Simulation summary

With HSE06 hybrid DFT, we obtain for a (110)-oriented surface of sodium aluminum fluoride NaAlF4 (Cmcm, No. 63) (slab thickness = 7.1 Å) a calculated direct band gap of 8.492 eV. With DFT (PBEsol), we obtain for a (110)-oriented surface of yttrium lutetium sulfide YLuS3 (Cmcm, No. 63) (slab thickness = 14.3 Å) a calculated direct band gap of 1.088 eV. Calculations on In2AlAs2Sb(100) surface (I-4m2, No. 119) (slab thickness = 4.3 Å) with r2SCAN meta-GGA yield a calculated direct band gap of 1.375 eV. Calculations on Sn3SeTe2(11-20) surface (P-3m1, No. 164) (slab thickness = 8.7 Å) with N12-SX yield a calculated direct band gap of 1.198 eV. Measurements on bulk CeO2 (cubic fluorite, Fm-3m) find a smallest direct gap of 3.27 eV (powder, UV-vis absorption). With TASK, we obtain for cubic CeO2(111) surface (slab thickness = 12.5 Å) a calculated direct band gap of 2.485 eV. Calculations on a (010)-oriented surface of scandium palladium phosphide ScPdP (Pnma, No. 62) (slab thickness = 7.6 Å) with BLYP yield a calculated direct band gap of 0.403 eV. With HSE06 hybrid DFT, we obtain for a free-standing 2D crystal of SnInSbTe4 (R3m, No. 160) (1 monolayer) a calculated direct band gap of 1.075 eV. Calculations on a free-standing 2D crystal of W2SeTe3 (Cm, No. 8) (number of layers: 4) with r²SCAN+SOC yield a calculated direct band gap of 0.197 eV. Calculations on a (10-10) film of Cs2CaCdI6 (about 7 Å thick, with Br for the outermost I) with TASK yield a calculated direct band gap of 4.163 eV. Calculations on a sheet of H2HgNCl (Pmma) (2 layers) with sX-LDA yield a calculated direct band gap of 2.103 eV. Calculations on Pb5STe4(010) surface (C2/m, No. 12) (slab thickness = 4.5 Å) with HSEsol+SOC yield a calculated direct band gap of 1.370 eV. With HISS, we obtain for Ga3BN3P(11-20) surface (P3m1, No. 156) (slab thickness = 6.4 Å) a calculated direct band gap of 2.620 eV. Calculations on the (100) surface of LaHS2 (P21/m) (15.6 Å film) with optB88-vdW yield a calculated direct band gap of 2.568 eV. With GW (G0W0@PBE), we obtain for Ga2PSb (Cm, No. 8) a calculated direct band gap of 1.074 eV. Calculations on Cd3S2Te(11-20) surface (P3m1, No. 156) (slab thickness = 10.7 Å) with HSE06 hybrid DFT yield a calculated direct band gap of 1.941 eV. Calculations on SnGe3Se3Te(11-20) surface (R3m, No. 160) (slab thickness = 10.1 Å) with BEEF-vdW yield a calculated direct band gap of 0.917 eV. Calculations on a (100)-oriented surface of potassium cadmium tin sulfide K2CdSnS4 (I-4, No. 82) (slab thickness = 10.9 Å) with HISS yield a calculated direct band gap of 3.383 eV. With HSE06 hybrid DFT, we obtain for CdZn4SeTe4 (Imm2, No. 44) a calculated direct band gap of 1.902 eV. With HSE06 hybrid DFT, we obtain for a (001)-oriented surface of calcium thallium bromide CaTl2Br4 (C2/m, No. 12) (slab thickness = 15.8 Å) a calculated direct band gap of 4.414 eV. Calculations on CaCO3-IIIb(001) surface (P-1, No. 2) (slab thickness = 12.4 Å) with DFT-LDA yield a calculated direct band gap of 4.383 eV. Calculations on a free-standing 2D crystal of ScSeCl (Pmmn, No. 59) (number of layers: 2) with HSE06+D3 yield a calculated direct band gap of 2.496 eV and an orientationally averaged effective hole mass (harmonic average) of 0.357 m_0. Experiment gives MgZn2O3 (alloy, P63mc) a band gap of 3.99 eV (film, optical transmission). Calculations on a (10-10)-oriented surface of magnesium zinc oxide MgZn2O3 (P-3m1, No. 164) (slab thickness = 10.4 Å) with HSE12s yield a calculated direct band gap of 1.557 eV. Calculations on Fr3OI(10-10) surface (P6_3/mmc, No. 194) (slab thickness = 21.1 Å) with HSE06 hybrid DFT yield a calculated direct band gap of 2.369 eV. In the lab, Cd0.6Mg0.4Te (alloy, F-43m) shows a band gap of 2.35 eV (film, 5 K). With HSE06 hybrid DFT, we obtain for the magnesium cadmium telluride Mg2Cd3Te5 (I-4m2, No. 119) a calculated direct band gap of 2.142 eV. Calculations on a (100)-oriented surface of magnesium lead sulfide MgPb6S7 (C2/m, No. 12) (slab thickness = 12.9 Å) with HSE06 hybrid DFT yield a calculated direct band gap of 2.056 eV. Calculations on a (100)-oriented surface of platinum tin sulfide PtSnS (Pca2_1, No. 29) (slab thickness = 15.3 Å) with HSE12 yield a calculated direct band gap of 0.674 eV. Calculations on a free-standing 2D crystal of NbOBr2 (P-1, No. 2) (number of layers: 2) with TM yield a calculated direct band gap of 1.072 eV. Calculations on RbBrF2 (R-3m, No. 166) with HSE06 hybrid DFT yield a calculated direct band gap of 4.698 eV. With DFT (PBEsol), we obtain for the cesium lithium cadmium telluride CsLiCdTe2 (I-4m2, No. 119) a calculated direct band gap of 1.540 eV. Measurements on bulk LiO (P63/mmc) find an optical gap of 3.0 eV (powder, 295 K, UV/Vis diffuse reflectance). With HSE06 hybrid DFT, we obtain for a (001)-oriented surface of lithium oxide LiO (Pnma, No. 62) (slab thickness = 15.4 Å) a calculated direct band gap of 4.048 eV. With HSE06 hybrid DFT, we obtain for a (10-10)-cut slab of rubidium silver rhodium chloride Rb2AgRhCl6 (roughly 12 angstroms thick, using the ordered phase's crystallographic axes) a calculated direct band gap of 3.044 eV. Calculations on the (100) surface of Ag3PTe4 (Pmn21) (17.3 Å film) with HSE03 yield a calculated direct band gap of 1.150 eV.